According to GW (G₀W₀@PBE), InBP₂ (No. 115) has a calculated direct band gap of 1.033 eV.

At the PBEsol0 level, Sc₂Ge₂Te₅ (No. 164) (external pressure of 8 GPa) shows a calculated direct band gap of 1.203 eV.

According to PBE+U, Zr₂Fe₂AsI (No. 160) has a calculated direct band gap of 0.712 eV.

At the HSE06@PBE level, β-Ge3N4 (P63/m) (started as P63/m) shows a calculated direct band gap of 3.307 eV.

At the r2SCAN meta-GGA level, Mg₈S₄Se₃Te (No. 156) shows a calculated direct band gap of 1.920 eV.

At the GW (G₀W₀@PBE) level, NaSnP (No. 186) ((101̄0) in-plane biaxial strain of +1%) shows a calculated direct band gap of 1.444 eV.

Measurements on unstrained ZnTe0.5Se0.5 (alloy, F-43m) find a band gap of 2.3 eV. At the mBJ level, ordered ZnTe₀.₅Se₀.₅ (No. 115) ((100) in-plane biaxial strain of +0.5%) shows a calculated direct band gap of 2.087 eV.

When unstrained CsPbCl2Br (alloy, Pnma) is measured, the band gap is 2.88 eV. According to GW (G₀W₀@PBE), CsPbCl2Br (P4/mmm) (-3% uniaxial strain along [100], other dimensions held) has a calculated direct band gap of 2.438 eV.